With GFN1-xTB (tight binding), we obtain for ordered MoS1.25Se0.75 (Cm, monoclinic) (-3.6% biaxial strain in the (100) plane) (remark: doubtful: it relaxed to a cell whose proportions differ from the given one's by over 8%) an atomic volume of 17.5 Å³/atom. With PBE+D3(BJ), we obtain for HgTe (F-43m, cubic) an atomic volume of 35.0 Å³/atom. In the lab, it shows a volume of 33.70 Å³/atom (diffraction).